Simulation summary

Formula	Symmetry	expt.	Theory	net spin moment [Bohr magnetons per atom]
AgZn2MnS4	I-42m	-	r2SCAN meta-GGA	0.50
Yb2V2O7	Fd-3m	net moment = 0.482 μB/atom (give or take 0.1, at 4.2 K, by bulk magnetic measurements)	r2SCAN+U	0.00
ZnNiCr4O8	Cm	-	r2SCAN+U	0.00
KPuVBr6	P-31c	-	r2SCAN+U+rVV10	0.89
Zr2TiIn	P4/mmm	-	r2SCAN meta-GGA	0.00
CsWF6	C2/c	-	r2SCAN+U	0.12
Na3PuBr6	R3	-	r2SCAN+U	0.50
Bi2Cu2PuO4S2	I4/mmm	-	r2SCAN meta-GGA	0.37
LaYAg2	P4/mmm	-	r2SCAN meta-GGA	0.00
BaPdCl5	Immm	-	r2SCAN+rVV10	0.00
Ni3Ga2S2	R-3m	-	r2SCAN meta-GGA	0.06
Rb2CoI4	P21/m	-	r2SCAN+U+rVV10	0.00
NH4MnBr3	P63	-	r2SCAN+U+rVV10	0.00
Y2AuGa3	Cm	-	r2SCAN meta-GGA	0.07
MnPd6Ga3	P21/m	-	r2SCAN meta-GGA	0.00
Hf6Co2Pt	Immm	-	r2SCAN meta-GGA	0.00